compound	space group	method	result	measured
Tl2IrS2Cl	P21/m	r2SCAN meta-GGA	calculated density 8.12 g/cm^3; decomposition energy ΔE_d (compound minus competing phases) 116 meV atom⁻¹; crystal binding energy relative to isolated atoms 3.68 eV per atom	-
cesium tetrachloroplatinate(II) (Cs2PtCl4)	P4/mmm	HSE06 hybrid DFT	computed smallest valence-to-conduction band separation at the same k-point 3.61 eV	-
tetragonal BaNi2As2	I4/mmm	DFT (PBE)	formation energy per atom -0.67 eV per atom	-
antimony sulphoiodide (SbSI)	Pnma	DFT (PBE)	volume 34.1 Å³/atom	volume = 29.73 Å³/atom (diffraction)